Computed values

crystal  space group  system  measured  method  remark  result
InNiO$_{3}$  P31c  -  -  r2SCAN+U  -  cell volume per atom 11.0 Å3/atom
S$_{12}$Sb$_{2}$Sc$_{2}$Sn$_{3}$  C2/m  -  -  HSE06+D3  -  cell volume per atom 24.0 Å3/atom
GaGe3N5  Pm  no spin  -  r²SCAN  -  density 5.45 g/cc; atomization energy per atom 4.49 eV per atom; DOS at E$_{F}$ 0.01 per eV per atom
Se$_{5}$Ti$_{2}$  P$\bar{1}$  -  -  r2SCAN+rVV10  -  density 5.27 g/cc; energy above the convex hull of competing phases 7 meV per atom; atomization energy per atom 4.45 eV per atom
AlFeRu$_{2}$  Fm$\bar{3}$m  -  -  r²SCAN  -  G 130 GPa; Young's modulus E 329 GPa
cubic tantalum(IV) carbide  -  no spin  TaC (Fm-3m): volume = 11.04 Å³/atom (diffraction)  r²SCAN  -  cell volume per atom 11.1 Å3/atom
Zr3TiO6  R3  -  -  HSE06  -  theoretical electronic band gap 0.00 eV
CCu$_{2}$ScW  P3  -  -  r²SCAN  the magnetic order is undecided  maximum local magnetic moment 0.37 μB; saturation magnetization 0.03 T; magnitude of the spin polarization at the Fermi level 1 %
BI$_{7}$Si  R3  -  -  HSE06  -  theoretical minimum direct energy gap 3.67 eV
FeS$_{2}$V  C2/c  -  -  HSE06  -  theoretical electronic band gap 1.87 eV
GeScV  P$\bar{6}$2m  -  -  PBEsol  -  G 76 GPa; Young's modulus E 188 GPa
P$_{4}$SiSr$_{4}$  P$\bar{4}$3n  -  -  LAK  -  cell volume per atom 27.2 Å3/atom
AgLaO$_{5}$Sb$_{2}$  Pca2$_{1}$  -  -  r2SCAN+rVV10  -  net magnetic moment μ 0.00 μB per atom
Sc3In  Pm-3m  -  Sc3In (hexagonal, P63/mmc): density = 4.38 g/cm³  r²SCAN  -  density 4.48 g/cc; energy above the convex hull of competing phases 17 meV per atom; atomization energy per atom 3.98 eV per atom; DOS at E$_{F}$ 0.60 per eV per atom
AuGaMn  P6$_{3}$/mmc  -  -  r²SCAN  -  G 38 GPa; Young's modulus E 101 GPa
Li$_{3}$Nb$_{2}$O$_{6}$  R32  -  -  r²SCAN  -  density 4.64 g/cc; energy above the convex hull of competing phases 86 meV per atom; atomization energy per atom 5.76 eV per atom; DOS at E$_{F}$ 0.21 per eV per atom
Ba$_{3}$P$_{4}$Ru$_{2}$  P2$_{1}$  -  -  r²SCAN  -  formation energy -1.13 eV per atom
InAsSe3  P63mc  -  -  r2SCAN+rVV10  -  cell volume per atom 26.5 Å3/atom
Mn$_{4}$NbZr  R3m  -  -  r2SCAN+rVV10  -  cell volume per atom 15.5 Å3/atom
AlFe$_{2}$Sn  P4/nmm  -  -  r²SCAN  the magnetic order is undecided  net magnetic moment μ 1.22 μB per atom
AsPdY  Pnma  -  -  r2SCAN+rVV10  -  cell volume per atom 19.0 Å3/atom
GaGeMn$_{2}$Y  I4mm  -  -  r²SCAN  -  K$_{0}$ 84 GPa
CoCuMgO$_{3}$  P2$_{1}$/m  no spin  -  r2SCAN+U  -  theoretical electronic band gap 1.21 eV
(110)-oriented Ga$_{3}$Pt$_{2}$Si surface  Pn$\bar{3}$m  -  -  r²SCAN  -  E$_{surf}$ 1.16 J/m^2
MnN$_{4}$VZn$_{3}$  P2  -  -  r²SCAN  -  maximum local magnetic moment 3.62 μB; saturation magnetization 0.00 T; magnitude of the spin polarization at the Fermi level 31 %; energetic preference for ferromagnetism over the lowest-lying alternative ordering -140 meV per magnetic atom
O$_{5}$TaV  P4/n  -  -  r²SCAN  -  density 5.70 g/cc; energy above the convex hull of competing phases 26 meV per atom; atomization energy per atom 6.64 eV per atom
Br$_{2}$CoFLi  C2/m  -  -  r2SCAN+U  the magnetic order is undecided  maximum local magnetic moment 2.67 μB; saturation magnetization 0.04 T; energetic preference for ferromagnetism over the lowest-lying alternative ordering 0.0 meV per magnetic atom
Hf$_{2}$O$_{6}$Pd  Pbcn  -  -  r²SCAN  -  density 8.76 g/cc; energy above the convex hull of competing phases 103 meV per atom; atomization energy per atom 6.34 eV per atom
Sr2LuYAl2Ti2O12  P1  -  -  r²SCAN  -  K$_{0}$ 194 GPa
IrO$_{5}$Ta  P4/nmm  -  -  r2SCAN+rVV10  -  density 8.30 g/cc; energy above the convex hull of competing phases 247 meV per atom; atomization energy per atom 6.06 eV per atom; DOS at E$_{F}$ 0.32 per eV per atom
Mg$_{4}$O$_{5}$V  R$\bar{3}$m  transition: Néel  -  HSE06 fit to orders  -  paramagnetic Curie temperature θ$_{p}$ by energy-mapping analysis with HSE06 -1665 K
Ag$_{2}$O$_{5}$SiZn$_{2}$  Ibam  -  -  r²SCAN  -  density 5.75 g/cc; energy above the convex hull of competing phases 18 meV per atom; atomization energy per atom 4.37 eV per atom